Simulation summary

Compound, Space group, System, Functional, Remark, Result, observed
antifluorite Na2S, -, +3% biaxial strain in the (110) plane, GLLB-SC, -, calculated band gap 5.38 eV, -
CdZn2SSe2, "I-4m2, tetragonal", -, optB88-vdW, -, formation energy -0.76 eV per atom, -
Ti2AlN, "P6_3/mmc, hexagonal", at 15 GPa, PBEsol, -, volume 11.9 Å³ per atom, -
rock-salt RbCl, Fm-3m, -, PET-OMAD-S (machine-learned potential), without LO-TO splitting, highest zone-center phonon 111 cm⁻¹, "RbCl (Fm-3m): highest zone-centre phonon 118 cm⁻¹ (film, far-infrared transmission)"
HfSiC2, "R3m, rhombohedral", -, MACE-MPA-0 (machine-learned potential), -, lowest optical phonon at the zone centre (negative if imaginary) 65.96 cm⁻¹, -
NaRhO2, "R-3m, rhombohedral", on the lattice of NaCoO2, PBEsol, -, mean distance to the nearest neighbour 2.056 Å; mean distance from the Rh site to its 6 nearest neighbours 2.004 Å, -
Li3Sb, "Fm-3m, cubic", -0.8% uniaxial strain along [110], GW (G₀W₀@PBEsol), -, calculated band gap 1.26 eV, "unstrained Li3Sb (β, Fm-3m): band gap 1.25 eV"
A15 Nb3Os, "Pm-3n, cubic", -, r²SCAN, -, calculated band gap 0.00 eV, "band gap 0 eV (a metal, no gap)"
Ta2CuAl5, "P4/mmm, tetragonal", -, PBEsol, -, elastic constant C33 256.5 GPa; elastic constant C44 97.61 GPa; Poisson's ratio (Hill average) 0.249; longitudinal speed of sound in a polycrystal 5.799 km/s; transverse speed of sound in a polycrystal 3.351 km/s; elastic Debye temperature 445.4 K, -
NaZnAs, "P4/nmm, tetragonal", -2.25% biaxial strain in the (001) plane, PBEsol, -, volume 19.3 Å³ per atom, -
rocksalt SrSe, -, -0.75% uniaxial strain along [001], PET-OMAD-S (machine-learned potential), -, volume 29.6 Å³ per atom, unstrained SrSe (Fm-3m): volume 30.23 Å³/atom (diffraction)
NiCu2Zn, "P4/mmm, tetragonal", -, PET-OMAD-S (machine-learned potential), without LO-TO splitting, highest zone-center phonon 259 cm⁻¹, -